Calculated properties

At the rSCAN level, YIr₃AlB (space group P6₃/mmc, #194) shows a density of electronic states g(E) within roughly 0.4 eV on either side of the Fermi level of 0.440 states/eV per atom.
At the mBEEF level, the (010) facet of Y₂SSe₂ (space group Immm, #71) (11.2 Å thick) shows a calculated energy gap of 2.0 eV.
According to PBEsol, the (010) surface of Ga3Al2PAs4 (space group Cm) (6.0 Å film) has a surface energy per unit area of 0.8 J m⁻².
According to PBEsol, the (110) facet of Ti₂VSn (space group P4/mmm, #123) (9.3 Å thick) has a surface energy per unit area of 1.8 J m⁻².
According to MACE-MPA-0 (machine-learned potential), a Bᵢ (q = 0) center in HfTiGe (space group I4/mmm, #139) (30-atom supercell, elemental reference states) has a defect formation enthalpy ΔHf of -0.3 eV.
At the LDA level, Ta4AlC3 (space group P63/mmc) shows a density of electronic states g(E) within roughly 0.4 eV on either side of the Fermi level of 0.305 states/eV per atom.
According to r2SCAN, U₃Fe₂PtGa₃ (space group P-6, #174) (remark: doubtful: the cell isn't fully relaxed) has a density of electronic states g(E) within roughly 0.4 eV on either side of the Fermi level of 1.198 states/eV per atom, a degree of spin polarisation around EF of 57.66 %, a maximum site-projected spin moment of 2.279 Bohr magnetons and an enthalpy of mixing ΔH_mix from the P-62m end members UPtGa and UFeGa of 24.42 meV per atom.
At the r2SCAN+D3(BJ) level, a v_Ta (q = 0) center (next to 4 Se and 2 Te) in Ta₂Mo₂Se₇Te (space group Pm, #6) (24-atom supercell, elemental reference states) shows a defect formation enthalpy ΔHf of 4.2 eV.
At the r2SCAN level, a neutral Si vacancy in Sr2RuRhSi2 (space group P-4m2) (24-atom cell) shows a density of electronic states g(E) within roughly 0.4 eV on either side of the Fermi level of 0.494 states/eV per atom.
At the AM05 level, a (100) surface slab of BaCoSi₂ (roughly 10 angstroms thick, using the ordered phase's crystallographic axes, outermost barium atoms replaced by lanthanum) shows an electron work function of 3.3 eV.
When RhGa3 (Cmc21) is measured, the volume is 15.56 Å³/atom (diffraction). At the r2SCAN level, RhGa3 (space group P42/mnm) shows an average volume per atom of 17 Å3/atom.
Measurements on undoped Sc2O3 (bixbyite, Ia-3) find a band gap of 6.3 eV. At the MN15 level, a Ru_Sc center (site 2 of 3) in B-type Sc₂O₃ (1-in-12 replacement) shows a calculated largest gap near EF of 5.099 eV, a calculated HOMO-LUMO gap of 5.099 eV, a net spin magnetisation per cell of 1 Bohr magnetons and a maximum site-projected spin moment of 0.846 Bohr magnetons.
At the PBEsol level, Co substituting for W in SrWO4 (space group C2/c) (1 in 4) shows a net spin magnetisation per cell of 1 Bohr magnetons and a maximum site-projected spin moment of 0.497 Bohr magnetons.
According to PBEsol, the (10-11) facet of Co₇Ni₂ (space group P-31m, #162) (9.4 Å thick) has a net magnetic moment μ of 1.5 μB/atom.
At the PBEsol level, the (100) surface of CoAg3Cu2 (space group C2/m) (12.3 Å film) shows an electron work function of 4.5 eV.
According to HSE06, a P_N center in Nb₂WCN₂ (space group P-6m2, #187) (1-in-8 replacement) has a density of electronic states g(E) within roughly 0.4 eV on either side of the Fermi level of 0.151 states/eV per atom.
At the HISS level, PbSnSSe (space group Cm) shows a calculated minimum direct band gap of 1.473 eV.
At the r2SCAN+rVV10 level, a Cl_Te center (next to 2 Mn and 1 Ti) in a sheet of Ti₂MnTe₆ (1-in-18 replacement) shows an electron work function of 5.1 eV.
According to WC, a Ga_Al center in AgAlSiS₄ (space group I-4, #82) (1-in-5 replacement) (remark: doubtful: it includes the strain energy of another functional's geometry) has an energy of substitution of 1.0 eV.
According to r2SCAN, an Au_Pd (q = 0) center in Ca₂Pd₃Au (space group R-3m, #166) (24-atom supercell, elemental reference states) has a defect formation enthalpy ΔHf of -0.1 eV.
According to PBEsol, a Ni_Rh (q = 0) center in Mg₃Rh₂NiIn₃ (space group P-62m, #189) (27-atom supercell, elemental reference states) has a defect formation enthalpy ΔHf of 0.8 eV.
According to r2SCAN, the (10-11) facet of Fe₈Al₃ (space group R-3m, #166) (3.4 Å thick) has a net magnetic moment μ of 2.0 μB/atom.
According to LDA, UIr₃B₂ (space group P6/mmm, #191) has a density of electronic states g(E) within roughly 0.4 eV on either side of the Fermi level of 1.190 states/eV per atom, a degree of spin polarisation around EF of 59.39 % and a maximum site-projected spin moment of 1.792 Bohr magnetons.
At the PET-OMat-S (machine-learned potential) level, a v_Te (q = 0) center (site 1 of 4) in SnGe₆Se₃Te₄ (space group Cm, #8) (42-atom supercell, elemental reference states) (remark: doubtful: it includes the strain energy of another functional's geometry) shows a defect formation enthalpy ΔHf of 2.0 eV.
At the r2SCAN+SOC level, an Al_Hg center in BeHgS₂ (space group R3m, #160) (1-in-13 replacement) (remark: doubtful: it includes the strain energy of another functional's geometry) shows an energy of substitution of -1.6 eV.
According to r2SCAN, the (001) surface of CoNi2Se4 (space group C2/m) (5.3 Å film) has a surface energy per unit area of 0.7 J m⁻².
At the r2SCAN level, the (101) facet of BaAl₂Ge₂ (space group I4/mmm, #139) (4.0 Å thick) (remark: doubtful: it includes the strain energy of another functional's geometry) shows a surface energy per unit area of 0.8 J m⁻².
According to r2SCAN, a Zn_In center in BaInCrF₆ (space group P3m1, #156) (1-in-6 replacement) has a net spin magnetisation per cell of 19 Bohr magnetons and a maximum site-projected spin moment of 2.542 Bohr magnetons.
According to r2SCAN, a Pb_Al center (9-fold site) in La₃Cu₂Al₃ (space group P2₁/m, #11) (1-in-12 replacement) has an energy of substitution of -0.6 eV.
At the r2SCAN+rVV10+SOC level, a Pb_Ag center in CaYAgCu (space group F-43m, #216) (1-in-8 replacement) (remark: doubtful) shows an energy of substitution of -1.0 eV.
At the HSE06 level, a P_Sb center in Ca₄InSb (space group P4/mmm, #123) (1-in-4 replacement) shows an energy of substitution of 0.3 eV.
According to r2SCAN, the (100) surface of Sn2MnTe4 (space group C2/m) (13.5 Å film) has an electron work function of 4.6 eV.